Computed values

DFT (PBEsol) run on LaInPo2 in Amm2, orthorhombic finished: modulus of rigidity (Hill average) = 26.30 GPa, isotropic Young's modulus in the Voigt–Reuss–Hill (VRH) scheme = 66.73 GPa, polycrystalline Poisson's ratio ν (Hill average) = 0.269, vL (polycrystal) = 3.093 km s⁻¹, polycrystalline shear wave velocity = 1.740 km s⁻¹, elastic Debye temperature θD = 181.3 K
SevenNet-l3i5+D3(BJ) (machine-learned potential) run on ScOBr in Pmmn finished: V/N = 20 Å^3/atom [experiment: volume = 20.36 Å³/atom (293 K, diffraction)]
HISS run on BaPdTe, (110) film, about 11 Å thick (on the ordered crystal's own axes), with Sr for the outermost Ba finished: VBM depth below vacuum = 4.2 eV
hybrid DFT (HSE06) run on CoPt in P4/nmm, tetragonal, (001) slab, 7.2 Å thick film (remark: doubtful: it includes the strain energy of another functional's geometry) finished: surface energy per unit area = 1.1 J/m2